Relaxed structures from a DFT study of interstitial H in PbZrO3 (Pbam)

They can include metastable forms and reference structures, such as a clean host or a free molecule. Learned potentials proposed many of the starting structures, and made any amorphous part.

A periodic cell (HO48Pb16Zr16, charge +1), relaxed in r2SCAN with forces of up to 0.26 eV/Å left:
81
Lattice="-5.9157 0 8.2202 5.9157 0 8.2202 0 11.8259 0" pbc="T T T"
O 0.066 2.897 1.658
O -0.209 8.991 1.87
Zr 1.411 4.418 2.037
Zr -1.425 7.327 2.059
O 0.024 5.907 2.209
O -0.015 0.01 2.382
Pb 1.142 1.359 4.142
O -1.37 1.835 4.085
O 1.601 3.992 4.059
Pb 1.813 7.362 4.081
O -1.633 7.721 4.117
O 1.303 9.985 4.1
Pb -1.174 10.283 4.052
Pb -1.705 4.465 4.232
O -2.955 5.875 5.781
O 2.955 5.869 5.773
O -0.042 11.782 5.781
O 2.897 0.019 5.975
Zr 1.476 4.372 6.036
O -0.032 5.817 5.967
O -2.978 11.794 6.022
Zr 1.505 10.353 6.147
Zr -1.551 1.426 6.15
Zr 4.348 1.442 6.158
Zr -1.401 7.339 6.17
Zr -4.382 10.323 6.167
O 0.187 2.769 6.327
O -2.797 3.065 6.394
O -3.146 8.688 6.385
O 2.783 8.748 6.38
O -0.176 8.96 6.413
O 3.064 3.05 6.579
O 4.688 1.062 8.218
O -1.222 1.166 8.22
Pb -4.765 1.433 8.216
Pb 1.216 1.568 8.217
Pb 4.39 4.245 8.217
Pb -1.791 4.263 8.213
O -4.127 4.775 8.217
O 1.408 4.79 8.219
H 0.614 5.342 8.218
O -1.758 7.009 8.218
O 4.153 7.12 8.219
Pb -4.162 7.423 8.223
Pb 1.809 7.622 8.219
Pb 4.702 10.239 8.221
Pb -1.21 10.265 8.222
O -4.75 10.6 8.218
O 1.187 10.615 8.217
O 3.067 3.054 9.859
O -3.135 8.701 10.045
O -0.166 8.953 10.017
O 0.194 2.763 10.114
O -2.783 3.08 10.051
O 2.787 8.753 10.055
Zr -1.553 1.423 10.286
Zr 4.346 1.441 10.277
Zr -1.402 7.342 10.267
Zr -4.384 10.322 10.271
Zr 1.504 10.351 10.29
Zr 1.476 4.376 10.401
O -2.991 11.806 10.415
O 2.887 0.026 10.46
O -0.041 5.809 10.464
O -2.964 5.885 10.655
O 2.953 5.871 10.666
O -0.047 11.779 10.655
Pb -1.704 4.457 12.189
Pb 1.142 1.365 12.286
O -1.631 7.721 12.321
O 1.303 9.984 12.337
O -1.37 1.836 12.352
O 1.599 3.992 12.376
Pb 1.812 7.362 12.369
Pb -1.177 10.282 12.395
O -0.01 0.013 14.056
O 0.036 5.918 14.233
Zr 1.413 4.415 14.396
Zr -1.425 7.324 14.379
O -0.218 8.998 14.561
O 0.059 2.903 14.783

A periodic cell (HO96Pb32Zr32, charge +1), relaxed in r2SCAN:
161
Lattice="0 11.8259 -8.2202 0 -11.8259 -8.2202 -11.8314 0 -8.2202" pbc="T T T"
O -8.87 -0.003 -22.449
O -11.827 -0.001 -22.216
O -10.182 4.075 -20.558
O -10.504 -1.842 -20.544
Pb -10.672 1.45 -20.529
O -5.915 0.001 -18.872
O -8.875 -0.006 -18.653
O -11.829 5.916 -18.724
Zr -10.413 -7.377 -18.49
Zr -10.297 -1.471 -18.493
Zr -7.455 1.465 -18.499
Zr -10.41 4.453 -18.512
O -6.115 -2.811 -18.259
O -11.636 2.82 -18.257
O -5.718 2.814 -18.259
O -11.637 -9.01 -18.25
O -9.075 -3.104 -18.231
O -8.682 3.097 -18.25
Pb -10.619 -10.32 -16.46
Pb -7.622 -7.416 -16.491
O -10.086 -7.015 -16.424
O -7.697 -4.768 -16.437
Pb -10.086 -4.364 -16.421
Pb -7.124 -1.523 -16.427
O -10.653 -1.135 -16.437
O -4.737 -1.139 -16.439
O -7.094 1.14 -16.44
O -1.177 1.137 -16.437
Pb -10.61 1.546 -16.44
Pb -4.706 1.524 -16.429
Pb -7.668 4.387 -16.444
O -10.066 4.781 -16.445
O -7.696 7.067 -16.433
Pb -10.09 7.443 -16.433
O -8.672 -8.746 -14.664
O -11.623 -9.002 -14.626
O -9.063 -3.091 -14.598
O -3.144 -3.099 -14.633
O -6.104 -2.818 -14.623
O -11.634 2.815 -14.623
O -5.723 2.818 -14.624
O -8.683 3.102 -14.634
O -2.764 3.095 -14.597
O -9.076 8.722 -14.625
Zr -7.429 -10.382 -14.374
Zr -10.273 -7.479 -14.403
Zr -4.488 -7.388 -14.374
Zr -7.329 -4.46 -14.386
Zr -10.304 -1.457 -14.384
Zr -4.376 -1.472 -14.381
Zr -7.453 1.474 -14.382
Zr -1.524 1.46 -14.384
Zr -10.41 4.448 -14.381
Zr -4.502 4.462 -14.388
Zr -7.341 7.39 -14.373
Zr -10.293 10.358 -14.375
O -5.897 -5.909 -14.229
O -8.875 0.004 -14.235
O -2.954 -0.001 -14.235
O -5.933 5.91 -14.23
O -8.846 -5.929 -14.01
O -2.951 -5.914 -14.005
O -5.916 0 -14
O -8.879 5.916 -14.004
O -2.984 5.931 -14.008
H -11.825 -5.905 -13.06
Pb -4.754 -10.349 -12.299
O -7.244 -9.975 -12.328
O -4.277 -7.756 -12.323
Pb -1.784 -7.365 -12.332
Pb -7.682 -7.345 -12.277
Pb -4.108 -4.45 -12.341
Pb -9.918 -4.315 -12.272
O -7.523 -4.079 -12.318
O -1.63 -4.074 -12.325
O -10.498 -1.823 -12.324
O -4.583 -1.835 -12.323
Pb -7.064 -1.455 -12.34
Pb -1.163 -1.476 -12.333
Pb -10.667 1.479 -12.334
Pb -4.766 1.457 -12.341
O -7.247 1.836 -12.324
O -1.332 1.824 -12.324
O -10.2 4.075 -12.325
O -4.308 4.079 -12.319
Pb -1.91 4.322 -12.28
Pb -7.722 4.451 -12.341
Pb -4.148 7.347 -12.275
Pb -10.046 7.367 -12.331
O -7.553 7.757 -12.323
O -4.586 9.976 -12.328
Pb -7.076 10.351 -12.299
O -5.915 0.001 -10.66
O -8.839 -5.926 -10.629
O -2.958 -5.907 -10.647
O -11.829 0.005 -10.645
O -0.001 -0.003 -10.645
O -8.871 5.907 -10.647
O -2.988 5.925 -10.631
O -5.894 -5.907 -10.406
O 0.001 -5.912 -10.439
O -8.88 0.006 -10.409
O -2.95 -0.004 -10.409
O -5.933 5.911 -10.407
Zr -1.534 -10.354 -10.274
Zr -4.478 -7.389 -10.275
Zr -7.317 -4.448 -10.25
Zr -1.418 -4.447 -10.27
Zr -10.3 -1.456 -10.266
Zr -4.378 -1.465 -10.267
Zr -7.453 1.467 -10.268
Zr -1.531 1.459 -10.267
Zr -4.512 4.45 -10.252
Zr -7.353 7.39 -10.275
Zr -1.419 7.374 -10.292
Zr -4.376 10.361 -10.278
O -9.075 -3.11 -10.074
O -2.76 3.108 -10.069
O -2.758 -8.723 -10.01
O -3.149 -3.101 -10.005
O -6.088 -2.828 -10.003
O -0.196 -2.812 -10.029
O -5.745 2.831 -10.004
O -8.684 3.1 -10.004
O -3.151 8.727 -10.031
O -0.198 9.01 -10.037
Pb -4.208 -4.408 -8.27
Pb -1.744 -7.461 -8.204
O -4.133 -7.057 -8.217
O -1.745 -4.81 -8.204
Pb -7.136 -1.525 -8.218
Pb -1.211 -1.502 -8.24
O -10.656 -1.144 -8.217
O -4.75 -1.117 -8.213
O -7.08 1.119 -8.214
O -1.174 1.146 -8.217
Pb -4.694 1.528 -8.22
Pb -1.74 4.384 -8.215
O -4.135 4.762 -8.213
O -1.763 7.047 -8.225
Pb -4.162 7.441 -8.222
Pb -1.221 10.282 -8.217
O -3.156 -3.077 -6.444
O -6.11 -2.813 -6.41
O -0.204 -2.824 -6.406
O -5.717 2.813 -6.41
O -2.752 3.107 -6.405
O -0.193 9.011 -6.404
Zr -1.556 -4.344 -6.183
Zr -4.401 -1.442 -6.153
Zr -1.536 1.469 -6.155
Zr -1.419 7.38 -6.161
O -2.959 0.005 -6.008
O 0.001 5.913 -6.007
O -0.002 -5.915 -5.815
O -5.915 0 -5.773
O -0.003 0.001 -5.776
O -1.646 -4.074 -4.118
Pb -1.158 -1.448 -4.089
O -1.326 1.843 -4.104
O -2.956 0.006 -2.212

A periodic cell (HO96Pb32Zr32, charge -1), relaxed in r2SCAN:
161
Lattice="0 11.8259 -8.2202 0 -11.8259 -8.2202 -11.8314 0 -8.2202" pbc="T T T"
O -8.932 0.04 -22.474
O -11.582 2.7 -22.535
O -10.549 -1.846 -20.563
Pb -10.681 1.596 -20.641
O -10.179 4.098 -20.603
O -5.936 -0.001 -18.89
O -8.869 -0.024 -18.614
Zr -10.318 -1.452 -18.52
Zr -7.471 1.463 -18.513
Zr -10.423 4.44 -18.531
Zr -10.395 -7.392 -18.335
O -9.083 -3.1 -18.326
O -6.13 -2.791 -18.304
O -11.651 2.804 -18.301
O -5.731 2.792 -18.285
O -8.702 3.087 -18.262
Pb -10.623 -10.24 -16.445
H -11.21 -8.158 -16.444
Pb -7.517 -7.38 -16.445
O -9.694 -6.634 -16.444
O -7.627 -4.639 -16.444
Pb -10.117 -4.305 -16.444
Pb -7.156 -1.542 -16.443
O -10.647 -1.156 -16.445
O -4.773 -1.149 -16.444
O -7.098 1.143 -16.445
Pb -10.631 1.539 -16.445
Pb -4.727 1.513 -16.446
Pb -7.708 4.384 -16.445
O -10.086 4.736 -16.445
O -7.711 7.038 -16.444
Pb -10.115 7.459 -16.444
O -10.657 10.631 -16.445
O -8.696 -8.729 -14.756
Zr -10.394 -7.393 -14.553
O -9.081 -3.099 -14.564
O -3.153 -3.094 -14.627
O -6.128 -2.793 -14.585
O -11.647 2.802 -14.587
O -5.73 2.791 -14.606
O -8.699 3.089 -14.626
O -2.753 3.126 -14.581
O -9.072 8.739 -14.638
Zr -7.462 -10.365 -14.402
Zr -4.496 -7.386 -14.386
Zr -7.35 -4.436 -14.382
Zr -10.317 -1.452 -14.37
Zr -4.392 -1.47 -14.385
Zr -7.471 1.464 -14.376
Zr -1.551 1.461 -14.373
Zr -10.422 4.44 -14.359
Zr -4.523 4.437 -14.386
Zr -7.354 7.382 -14.392
Zr -10.315 10.364 -14.386
O -5.929 -5.916 -14.25
O -8.869 -0.024 -14.275
O -3.006 0.025 -14.259
O -5.927 5.915 -14.226
O -8.873 -5.917 -13.965
O -2.981 -5.917 -13.997
O -0.082 -0.071 -14.039
O -5.933 0.001 -13.998
O -8.883 5.909 -14.017
O -2.983 5.908 -14.013
O -7.3 -10.003 -12.351
Pb -10.037 -4.466 -12.366
Pb -7.089 -1.471 -12.362
Pb -1.819 4.402 -12.381
Pb -4.774 -10.36 -12.344
O -4.292 -7.764 -12.339
Pb -7.761 -7.354 -12.346
Pb -1.819 -7.424 -12.29
Pb -4.122 -4.458 -12.322
O -7.552 -4.071 -12.319
O -1.626 -4.108 -12.325
O -10.549 -1.845 -12.327
O -4.602 -1.829 -12.331
Pb -1.167 -1.444 -12.322
Pb -4.772 1.461 -12.326
O -7.301 1.823 -12.318
O -1.432 1.778 -12.309
O -10.179 4.099 -12.286
O -4.291 4.064 -12.33
Pb -7.761 4.47 -12.324
Pb -10.036 7.359 -12.301
Pb -4.122 7.367 -12.346
O -7.552 7.754 -12.35
O -4.603 9.996 -12.338
Pb -7.091 10.358 -12.306
Pb -10.683 1.598 -12.25
O -8.883 -5.919 -10.652
O -2.982 -5.919 -10.656
O -5.954 -0.015 -10.654
O -8.872 5.908 -10.704
O -2.981 5.908 -10.671
O -0.071 -0.06 -10.615
O -5.926 -5.91 -10.444
O -8.931 0.037 -10.416
O -3.016 0.018 -10.388
O -11.583 2.701 -10.355
O -5.929 5.91 -10.418
O -0.016 5.895 -10.429
Zr -1.551 -10.365 -10.294
Zr -4.522 -7.388 -10.283
O -0.019 -5.965 -10.306
Zr -1.43 -4.456 -10.272
Zr -7.354 -4.445 -10.277
Zr -10.316 -1.462 -10.283
Zr -4.402 -1.475 -10.279
Zr -7.463 1.461 -10.267
Zr -1.553 1.452 -10.278
Zr -4.496 4.439 -10.284
Zr -7.35 7.39 -10.287
Zr -1.437 7.359 -10.288
Zr -4.392 10.357 -10.284
O -2.756 -8.702 -10.087
O -9.077 -3.091 -10.034
O -3.163 -3.103 -10.041
O -0.197 -2.851 -10.027
O -6.116 -2.827 -10.017
O -5.734 2.806 -10.047
O -2.786 3.092 -10.009
O -3.156 8.731 -10.042
O -0.195 8.963 -9.994
O -8.699 3.095 -9.912
O -1.177 -10.49 -8.224
Pb -1.777 -7.429 -8.225
O -4.21 -7.089 -8.225
O -1.825 -4.781 -8.224
Pb -4.193 -4.38 -8.221
Pb -7.151 -1.531 -8.224
Pb -1.196 -1.514 -8.223
O -4.762 -1.139 -8.224
O -7.08 1.1 -8.224
O -1.17 1.158 -8.224
Pb -4.693 1.501 -8.225
Pb -1.751 4.369 -8.226
O -4.147 4.793 -8.225
O -1.81 7.029 -8.224
Pb -4.181 7.431 -8.225
Pb -1.184 10.268 -8.224
O -0.191 8.961 -6.454
O -3.158 -3.101 -6.408
O -0.194 -2.853 -6.422
O -6.112 -2.83 -6.435
O -5.733 2.804 -6.401
O -2.782 3.094 -6.439
Zr -1.429 -4.457 -6.176
Zr -4.401 -1.476 -6.169
Zr -1.553 1.452 -6.17
Zr -1.436 7.359 -6.16
O -0.019 -5.967 -6.143
O -3.016 0.019 -6.06
O -0.018 5.892 -6.018
O -0.072 -0.062 -5.835
O -5.955 -0.018 -5.797
O -1.626 -4.109 -4.123
Pb -1.165 -1.445 -4.125
O -1.432 1.776 -4.139
O -0.081 -0.07 -2.409
O -3.006 0.025 -2.187

A periodic cell (HO96Pb32Zr32, charge -3), relaxed in r2SCAN:
161
Lattice="0 11.8259 -8.2202 0 -11.8259 -8.2202 -11.8314 0 -8.2202" pbc="T T T"
O -11.579 0.182 -22.566
O -10.448 -1.731 -20.551
Pb -10.672 1.528 -20.555
O -10.213 4.086 -20.552
O -5.795 0.068 -18.816
O -11.74 -5.855 -18.642
O -11.757 6.004 -18.636
Zr -10.407 -7.417 -18.483
Zr -10.297 -1.486 -18.53
O -11.575 0.187 -18.54
Zr -7.461 1.423 -18.521
Zr -10.411 4.471 -18.496
O -8.639 -0.247 -18.44
O -11.729 -8.942 -18.281
O -9.112 -3.168 -18.262
O -6.19 -2.757 -18.324
O -5.806 2.868 -18.183
O -11.799 2.989 -18.195
O -8.759 3.006 -18.23
Pb -10.733 1.429 -16.602
Pb -7.196 -1.448 -16.496
Pb -7.662 4.303 -16.466
O -10.645 10.541 -16.468
Pb -7.662 -7.526 -16.417
O -10.041 -7.019 -16.443
O -7.695 -4.76 -16.437
Pb -10.113 -4.381 -16.449
O -10.642 -1.275 -16.416
O -4.695 -1.24 -16.445
O -7.11 1.13 -16.448
O -1.239 1.144 -16.422
Pb -4.687 1.548 -16.431
O -10.042 4.811 -16.442
O -7.701 7.068 -16.446
Pb -10.112 7.438 -16.433
Pb -10.733 -10.394 -16.281
O -2.87 2.996 -14.79
O -11.794 -8.841 -14.686
O -8.756 -8.817 -14.654
O -8.697 3.075 -14.65
O -9.114 -3.163 -14.576
O -6.117 -2.827 -14.561
O -0.247 -2.769 -14.557
O -5.77 2.837 -14.629
O -11.737 2.891 -14.61
O -9.12 8.648 -14.609
O -3.192 -3.171 -14.536
Zr -7.464 -10.404 -14.361
Zr -10.412 -7.352 -14.389
Zr -4.503 -7.394 -14.391
Zr -7.335 -4.444 -14.392
Zr -10.31 -1.479 -14.384
Zr -4.399 -1.476 -14.393
Zr -7.462 1.429 -14.379
Zr -10.407 4.406 -14.403
Zr -4.479 4.429 -14.402
Zr -7.342 7.357 -14.396
Zr -10.296 10.339 -14.353
O -8.833 -0.077 -14.269
O -5.868 5.957 -14.271
O -5.89 -5.892 -14.184
O -11.76 -5.824 -14.249
O -2.815 -0.17 -14.175
O -11.732 5.979 -14.243
O -5.888 0.004 -14.09
Zr -1.464 1.469 -14.073
O -8.814 -5.975 -13.999
O -2.912 -5.994 -14.033
O -11.781 0.034 -14.028
O -2.894 5.825 -14.012
O -8.83 5.879 -13.965
Pb -4.729 -10.405 -12.335
O -7.122 -10.033 -12.331
O -4.282 -7.778 -12.332
Pb -1.812 -7.366 -12.328
Pb -7.707 -7.348 -12.333
Pb -4.123 -4.452 -12.335
Pb -10.03 -4.396 -12.33
O -1.617 -4.258 -12.331
O -7.564 -4.078 -12.332
O -10.516 -1.86 -12.332
O -4.633 -1.849 -12.332
Pb -7.05 -1.512 -12.332
Pb -1.554 -1.545 -12.335
H -1 0.405 -12.33
Pb -10.721 1.47 -12.327
Pb -4.703 1.604 -12.327
O -7.379 1.782 -12.332
O -2.352 2.181 -12.332
O -10.19 4.069 -12.333
O -4.38 4.113 -12.331
Pb -7.719 4.404 -12.331
Pb -1.747 4.537 -12.333
Pb -10.047 7.322 -12.341
Pb -4.122 7.387 -12.318
O -7.531 7.772 -12.332
O -4.598 9.974 -12.332
Pb -7.077 10.224 -12.325
O -8.814 -5.976 -10.666
O -2.894 5.826 -10.654
O -8.829 5.879 -10.697
O -2.916 -5.992 -10.629
O -11.782 0.033 -10.637
O -5.893 0.001 -10.573
Zr -1.463 1.468 -10.59
O -5.894 -5.894 -10.476
O -2.821 -0.164 -10.49
O -8.839 -0.074 -10.395
O -5.858 5.968 -10.396
Zr -1.541 -10.389 -10.252
Zr -4.507 -7.394 -10.274
Zr -1.407 -4.473 -10.274
Zr -7.336 -4.443 -10.272
Zr -10.309 -1.481 -10.279
Zr -4.397 -1.476 -10.271
Zr -7.461 1.43 -10.284
Zr -4.479 4.425 -10.258
Zr -7.347 7.355 -10.267
Zr -1.429 7.39 -10.258
Zr -4.382 10.34 -10.272
O -9.118 -3.165 -10.092
O -3.188 -3.167 -10.12
O -6.115 -2.829 -10.101
O -0.241 -2.772 -10.098
O -3.236 8.626 -10.101
O -0.271 9.058 -10.109
O -2.871 -8.838 -9.984
O -5.772 2.838 -10.038
O -8.698 3.074 -10.012
O -2.87 2.997 -9.873
Pb -4.178 -4.42 -8.252
Pb -1.23 -1.442 -8.282
Pb -1.731 4.196 -8.266
Pb -1.737 -7.622 -8.176
O -4.198 -7.003 -8.236
O -1.789 -4.72 -8.224
Pb -7.191 -1.445 -8.17
O -4.699 -1.231 -8.219
O -7.109 1.134 -8.215
O -1.239 1.146 -8.244
Pb -4.686 1.543 -8.223
O -4.201 4.827 -8.207
O -1.79 7.115 -8.22
Pb -4.182 7.403 -8.189
Pb -1.23 10.388 -8.154
O -5.803 2.866 -6.473
O -2.873 2.985 -6.464
O -3.226 -3.188 -6.356
O -6.187 -2.757 -6.346
O -0.261 -2.774 -6.343
Zr -1.432 -4.434 -6.186
Zr -4.382 -1.488 -6.169
O -8.64 -0.25 -6.229
Zr -1.54 1.433 -6.191
Zr -1.407 7.352 -6.168
O -2.876 -0.116 -6.021
O -5.797 0.07 -5.85
O -1.657 -4.104 -4.112
Pb -1.173 -1.523 -4.104
O -1.346 1.802 -4.112
O -2.869 -0.123 -2.205

A periodic cell (HO96Pb32Zr32, charge -2, atomic moments summing to 0.6 μB), relaxed in r2SCAN:
161
Lattice="0 11.8259 -8.2202 0 -11.8259 -8.2202 -11.8314 0 -8.2202" pbc="T T T"
O -8.918 0.057 -22.491
Pb -10.74 1.484 -20.632
O -10.234 4.12 -20.559
O -10.499 -1.832 -20.542
O -5.972 -0.004 -18.84
O -8.907 0.02 -18.687
O -11.821 5.941 -18.607
Zr -10.39 -7.361 -18.488
Zr -10.316 -1.456 -18.504
Zr -7.497 1.473 -18.496
Zr -10.421 4.454 -18.505
O -5.693 2.779 -18.357
O -11.647 2.832 -18.263
O -8.65 3.175 -18.333
O -9.044 -3.046 -18.21
O -6.106 -2.818 -18.246
Pb -10.404 -10.358 -16.441
Pb -7.621 -7.391 -16.441
O -10.024 -7.018 -16.441
O -7.708 -4.773 -16.44
Pb -10.091 -4.361 -16.44
Pb -7.138 -1.565 -16.44
O -4.752 -1.18 -16.441
O -10.664 -1.098 -16.441
O -0.747 0.741 -16.44
O -7.319 1.264 -16.441
Pb -10.669 1.513 -16.441
Pb -4.724 1.461 -16.441
H -2.595 1.966 -16.441
Pb -7.668 4.385 -16.441
O -10.033 4.756 -16.441
O -7.713 7.055 -16.44
Pb -10.095 7.467 -16.44
O -9.042 -3.045 -14.672
O -11.566 -9.044 -14.648
O -8.646 -8.676 -14.61
O -3.124 -3.036 -14.644
O -6.104 -2.819 -14.635
O -0.178 -2.826 -14.589
Zr -1.529 1.516 -14.638
O -11.646 2.832 -14.618
O -9.057 8.742 -14.604
O -5.693 2.779 -14.525
O -8.65 3.176 -14.548
Zr -7.438 -10.337 -14.377
Zr -10.39 -7.361 -14.393
Zr -4.499 -7.349 -14.383
Zr -7.352 -4.435 -14.377
Zr -10.316 -1.456 -14.377
Zr -4.374 -1.444 -14.387
Zr -7.497 1.473 -14.385
Zr -10.421 4.454 -14.377
Zr -4.501 4.461 -14.39
Zr -7.341 7.392 -14.386
Zr -10.305 10.363 -14.375
O -5.976 -5.936 -14.277
O -2.993 0.064 -14.332
O -2.692 3.246 -14.343
O -11.821 5.942 -14.277
O -8.906 0.02 -14.195
O -5.978 5.875 -14.245
O -3.038 -5.823 -14.073
O -3.062 6.03 -14.075
O -8.917 -5.858 -14.008
O -5.971 -0.004 -14.042
O -0.029 -0.014 -13.963
O -8.905 5.956 -13.999
Pb -7.081 -1.445 -12.352
Pb -1.183 -1.39 -12.38
Pb -4.776 1.543 -12.407
O -1.328 1.835 -12.383
Pb -1.798 4.275 -12.403
Pb -7.716 4.435 -12.366
Pb -10.043 7.378 -12.363
Pb -4.775 -10.283 -12.255
O -7.252 -9.965 -12.34
O -4.341 -7.681 -12.349
Pb -1.798 -7.551 -12.258
Pb -7.715 -7.391 -12.294
Pb -4.108 -4.454 -12.319
Pb -10.043 -4.448 -12.298
O -7.547 -4.062 -12.33
O -1.67 -4.067 -12.326
O -10.499 -1.831 -12.339
O -4.607 -1.799 -12.34
O -7.252 1.86 -12.321
O -10.234 4.121 -12.323
O -4.341 4.143 -12.312
Pb -4.108 7.372 -12.341
O -7.547 7.764 -12.331
O -4.607 10.026 -12.321
Pb -7.081 10.381 -12.309
Pb -10.741 1.484 -12.248
O -8.905 -5.871 -10.662
O -5.97 -0.01 -10.664
O -0.035 0.001 -10.66
O -8.918 5.968 -10.653
O -3.062 -5.795 -10.587
O -3.037 6.002 -10.589
O -5.979 -5.951 -10.414
O -0.039 -5.943 -10.419
O -8.92 0.057 -10.389
O -3.001 0.055 -10.44
O -5.977 5.89 -10.383
O -2.996 -11.761 -10.328
O -2.692 -8.579 -10.318
Zr -4.501 -7.365 -10.271
Zr -1.421 -4.455 -10.285
Zr -7.341 -4.433 -10.275
Zr -10.306 -1.463 -10.285
Zr -4.397 -1.43 -10.286
Zr -7.439 1.489 -10.284
Zr -1.545 1.475 -10.309
Zr -4.499 4.477 -10.278
Zr -7.353 7.392 -10.283
Zr -1.436 7.37 -10.297
Zr -4.374 10.383 -10.274
O -9.059 -3.085 -10.058
O -2.75 3.138 -10.089
O -8.646 3.15 -10.052
O -0.179 9 -10.073
Zr -1.53 -10.31 -10.022
O -3.141 -3.016 -10.014
O -6.097 -2.821 -10.015
O -0.172 -2.829 -10.025
O -11.565 2.781 -10.014
O -5.71 2.815 -10.033
O -3.126 8.789 -10.019
Pb -1.696 -7.599 -8.22
O -4.155 -7.292 -8.22
O -1.737 -4.577 -8.221
Pb -4.093 -4.342 -8.22
Pb -1.232 -1.609 -8.22
Pb -7.128 -1.508 -8.22
O -10.571 -1.237 -8.22
O -4.755 -1.086 -8.221
O -7.085 1.158 -8.22
O -1.211 1.21 -8.22
Pb -4.692 1.558 -8.221
Pb -1.748 4.377 -8.221
O -4.129 4.736 -8.221
O -1.764 7.086 -8.221
Pb -4.14 7.464 -8.22
Pb -1.223 10.207 -8.22
O -3.139 -3.014 -6.428
O -6.094 -2.822 -6.426
O -0.17 -2.83 -6.416
O -5.708 2.814 -6.409
O -2.748 3.139 -6.351
Zr -1.42 -4.455 -6.156
Zr -4.396 -1.43 -6.155
Zr -1.545 1.476 -6.131
Zr -1.435 7.37 -6.145
O -0.037 -5.942 -6.022
O -3 0.055 -6
O -5.969 -0.01 -5.777
O -0.034 0.001 -5.781
O -1.67 -4.067 -4.115
Pb -1.183 -1.39 -4.061
O -1.328 1.835 -4.058
O -0.03 -0.014 -2.476
